We ran DFT-PBEsol on high quartz (silicon dioxide) (biaxial ε_∥ = +1.5%, (0001) plane) and found that its strain component in the direction normal to (0001) is -1.826 %.

When SrCaBr4 (space group P4/nmm) is calculated with r2SCAN+rVV10, the conduction-band effective mass is 0.37 mₑ.

When WSSe (space group No. 160) (biaxial ε_∥ = +1.5%, (0001) plane) is calculated with SevenNet-l3i5+D3(BJ) (machine-learned potential), the volume per atom is 18.6 A^3/atom.

We ran DFT-PBEsol on Ru2Sr3O5Br2 (space group No. 139) (biaxial ε_∥ = +1.5%, (001) plane) and found that its volume per atom is 16.7 A^3/atom.

When CeTh2O6 (space group No. 71) (+1.6% strain applied along the [001] axis) is calculated with DFT-r2SCAN, the distance from Ce to its farthest first-shell neighbor is 2.398 Å.

When BiCuSeO (space group P4/nmm) (at 7.5 GPa) is calculated with PET-OMat-S (machine-learned potential), the lowest zone-center optical phonon frequency (negative if imaginary) is 64.73 1/cm.

We ran DFT-PBEsol on Zn5Mg3O8 (space group No. 8) (-1% strain applied along the [100] axis) and found that its distance from O to its farthest first-shell neighbor is 1.995 Å and its strain averaged over the two transverse directions is 0.331 %.

When wurtzite aluminum arsenide (space group No. 186) is calculated with TPSS, the elastic stiffness coefficient c33 is 147.9 GPa and the elastic stiffness coefficient c44 is 32.51 GPa.

When NbS2 (niobium disulphide) (space group No. 194) (same cell size and shape as NbSe2) is calculated with r2SCAN+rVV10, the density of states N(E) averaged over approximately E_F ± 0.2 eV is 1.036 states/eV per atom.

We ran PBE+U on V4SrO8 (space group No. 12) and found that its formation enthalpy is -2.63 eV/atom.

We ran r2SCAN+rVV10 on AuZn (space group R-3m) and found that its calculated energy gap is 0.00 eV. Experimentally, AuZn (CsCl type, Pm-3m) has a band gap of 0 eV (a metal, no gap).

When Cr3Si-type trimolybdenum silicide is calculated with PW91, the volume per atom is 14.9 A^3/atom. In experiments on it, the volume is 14.64 Å³/atom (diffraction).

We ran DFT-PBEsol on Au3Se2 (space group P-421m) and found that its formation enthalpy is 0.15 eV/atom.

We ran DFT-PBEsol on Zn3SSe2 (space group Immm) and found that its formation enthalpy is -0.46 eV/atom.

We ran MACE-MPA-0+D3(BJ) (machine-learned potential) on AlGa2In3Sb6 (space group No. 8) and found that its lowest zone-center optical phonon frequency (negative if imaginary) is 33.41 1/cm.

When Ge5Si3 (space group P3m1) (+1% biaxial strain in the (0001) plane) is calculated with DFT-HSE06, the calculated lowest direct band-gap energy E_dir is 0.780 eV.